{"compound": "NdMg5Ni", "space_group": "Cmcm", "method": "PBEsol", "formation energy [eV per atom]": -0.13}
{"compound": "(001) HfBe8Sn7As16 surface", "space_group": "I-4", "method": "r²SCAN", "remark": "may be polar", "surface energy [J/m²]": 1.02}
{"compound": "Pd3Se4", "space_group": "R-3m", "method": "r2SCAN+rVV10", "net magnetic moment [μB per atom]": 0.00}
{"compound": "TlSb", "space_group": "C2/m", "system": "(60-1) surface", "method": "RPBE", "work function [eV]": 3.13}
{"compound": "(216) La2SnO5 surface", "space_group": "Pnma", "method": "r²SCAN", "surface energy [J/m²]": 0.91}
{"compound": "BeAl2O4", "space_group": "Pnma", "experiment": "density 3.7 g/cm³ (chrysoberyl, mineral specific gravity)", "method": "r²SCAN", "density [g/cm³]": 3.71, "energy above competing phases [meV/atom]": -16, "cohesive energy [eV/atom]": 6.42}
{"compound": "La4AgTe3", "space_group": "P2/c", "method": "r2SCAN+rVV10", "volume [Å³ per atom]": 33.1}
{"compound": "Sc4Te5", "space_group": "I4/m", "method": "r2SCAN+rVV10", "net magnetic moment [μB per atom]": 0.00}
{"compound": "DyAsTe", "space_group": "Pnma", "method": "HSE06+D3", "remark": "4f levels left out", "calculated least direct gap [eV]": 0.62, "calculated band gap with spin-orbit coupling [eV]": 0.47}
{"compound": "(100) CuSi15B8P8 surface", "space_group": "C2", "method": "r²SCAN", "work function [eV]": 4.91}
{"compound": "Sr2Cu2CoO2S2", "space_group": "I4/mmm", "experiment": "ordered moment 3.81 μB (for Co, powder neutron diffraction)", "method": "r2SCAN+rVV10", "largest atomic moment [μB]": 2.35, "magnetisation [T]": 0.00}
{"compound": "TbOBr", "space_group": "R-3m", "method": "rev-vdW-DF2", "remark": "4f moments left out", "net magnetic moment [μB per atom]": 0.00}
{"compound": "HgGa2Se2", "space_group": "R-3m", "method": "vdW-DF3-opt2", "net magnetic moment [μB per atom]": 0.00}
{"compound": "(10-10) WOs3 surface", "space_group": "P6_3/mmc", "method": "r²SCAN", "work function [eV]": 5.00}
{"compound": "Al2Hf5N3", "space_group": "R-3m", "system": "compare: mixture", "method": "LDA against the same mixture relaxed again", "energy in LDA above the mixture of its competing phases [meV per atom]": 10}
{"compound": "Mn9FeCo8Al18", "space_group": "C2/m", "method": "r²SCAN", "bulk modulus [GPa]": 122}
{"compound": "BaZn(CO3)2", "space_group": "R-3", "method": "r²SCAN", "bulk modulus [GPa]": 81}
{"compound": "Sr3Ir2O7", "space_group": "P2/c", "method": "r2SCAN+rVV10", "shear modulus [GPa]": 54, "Young's modulus [GPa]": 146}
{"compound": "Zn3BeO4", "space_group": "I-42m", "method": "HSE06+D3", "volume [Å³ per atom]": 10.1}
{"compound": "γ-Ni2Zn11", "experiment": "volume 13.65 Å³/atom (diffraction)", "method": "PBEsol", "volume [Å³ per atom]": 13.0}
{"compound": "NiAs-type TiAs", "method": "r2SCAN, for its lowest face", "surface energy [J/m²]": 1.29, "work function [eV]": 4.69}
{"compound": "Ga7BN8", "space_group": "Cm", "system": "C on the N site", "method": "r2SCAN, against HSE06's band edges", "defect's donor level, below the conduction-band bottom [eV]": 2.92, "defect's acceptor level, above the valence-band top [eV]": 1.20, "defect's deepest level, from the nearer band edge [eV]": 1.20}
{"compound": "MgCd3(CO3)4", "space_group": "R-3", "method": "the study of doping limits (r2SCAN, against HSE06's band edges)", "n-type doping limit below the conduction-band bottom [eV]": 0.77, "p-type doping limit above the valence-band top [eV]": 0.51}
{"compound": "(111) Mg2MnGa3 surface", "space_group": "Cmcm", "method": "r²SCAN", "work function [eV]": 3.91}
{"compound": "V72CrGe23N24", "space_group": "Fmm2", "method": "r²SCAN", "formation energy [eV per atom]": -0.80}
{"compound": "HfZrN2", "space_group": "R-3m", "system": "(10-14) surface", "method": "RPBE", "adsorption energy of H by RPBE [eV]": -0.25, "adsorption energy of OH by RPBE [eV]": -1.451, "adsorption energy of H less that of OH by RPBE [eV]": 1.20}
{"compound": "L12 NdPt3", "method": "LDA", "formation energy [eV per atom]": -0.83}
{"compound": "(001) ScAgAl5 surface", "space_group": "P4/mmm", "method": "r²SCAN", "work function [eV]": 4.26}
{"compound": "Mg2MnWO6", "space_group": "R3", "method": "r2SCAN+rVV10", "calculated band gap [eV]": 1.67}
{"compound": "ThGe", "space_group": "Fm-3m", "experiment": "density 9.15 g/cm³ (NaCl type, pycnometry)", "method": "r²SCAN", "density [g/cm³]": 8.95, "cohesive energy [eV/atom]": 5.82, "states at Fermi level [per eV per atom]": 0.235}
{"compound": "cassiterite (SnO2)", "system": "P on the Sn site", "method": "a hydrogen-like model (on r2SCAN's band mass)", "remark": "a hydrogen-like estimate", "defect's donor level by HSE06, below the conduction-band bottom [eV]": 0.03, "defect's deepest level by HSE06, from the nearer band edge [eV]": 0.03}
{"compound": "YMn2GeC", "space_group": "Cmcm", "method": "r²SCAN", "bulk modulus [GPa]": 98}